Q: What does revPBE+D3(BJ) give for CuAu-ordered GaAlN₂ (uniaxial strain ε = -2% along [001])?
A: The energy difference ΔE with respect to the unstrained lattice is 2.177 meV per atom and the uniaxial stress (tension positive) is -3.110 GPa.

Q: What does PBEsol give for Hf2PtNiSn2 (space group R3m) (+0.75% biaxial strain in the (0001) plane)?
A: The calculated E_gap is 0.57 eV.

Experiment gives ScRu (Pm-3m) at ambient pressure a melting point of 2033 K (thermal analysis and Pirani-Alterthum method).
Task: estimate the PBEsol result for B2 ScRu (4 GPa).
Answer: DOS within ~0.2 eV of EF 0.894 states/eV per atom, average Fermi velocity 5.287 10⁵ m/s and Tm 2058 K

Task: estimate the PBEsol result for GeTiO₃ (space group R3̄).
Answer: atomic volume 14.0 Å3/atom